Calculated properties

With WC, we obtain for a (110) slab of Nb4VMn5 in No. 123 (4.2 Å film) (remark: doubtful) a calculated electronic band gap of 0.00 eV.
Calculations on a P dopant on an As site (next to 6 Cr and 3 Pd) in CrPdAs in No. 189 (11.1% P) with r²SCAN yield a lattice parameter along the a axis of 6.603 Å, a c-axis lattice parameter of 3.674 Å, a ⟨d⟩ from the doped site to its 9 NNs of 2.498 Å and a volume change per atom of -1.034 %.
Calculations on a Bi dopant on a Te site in SrLaAgS2Te in No. 63 (25% Bi) with PBEsol+D3 yield a calculated energy of the lowest unoccupied state relative to the highest occupied state of 0.000 eV.
With HSE06, we obtain for a (110) slab of Ra2YMoO6 in No. 225 (6.0 Å film) (remark: doubtful: it includes the strain energy of another functional's geometry) a surface energy per unit area of 1.09 J m⁻².
With r²SCAN, we obtain for Mg2ZnCdTeSe3 in No. 8 an atomic volume of 27.6 Å3/atom.
Calculations on a Ge dopant on a Sn site in HgSnAs2 in No. 122 (1 in 8) with r²SCAN yield an energy of substitution of 0.26 eV.
Calculations on a neutral vacant Te site (site 5 of 7) in Ge2Sb4STe7 in No. 8 (42-atom cell, from the pure elements) with HSE06 (remark: doubtful: it includes the strain energy of another functional's geometry) yield a formation energy E_f of 0.89 eV.
Calculations on InBPAs in Pmm2 with HSE06 yield an electronic density of states near the Fermi level (within about 0.4 eV) of 0.018 states/eV per atom.
With r²SCAN, we obtain for a (11-20) slab of CaHg2 in No. 191 (7.3 Å film) a surface energy per unit area of 0.78 J m⁻².
With HSE06@PBE, we obtain for a sheet of beta-InSe (1 layer) a conduction band minimum below the vacuum level of 4.09 eV. In the lab, InSe (layered, R3m) shows an electron affinity of 4.45 eV (few layers).
With LDA, we obtain for a (100) slab of CoNiGe in No. 26 (9.4 Å film) a magnetic moment of 0.20 μB per atom.
With r2SCAN+rVV10, we obtain for a (010) slab of LiC2HO2 in No. 2 (4.7 Å film) a conduction band minimum below the vacuum level of 3.25 eV.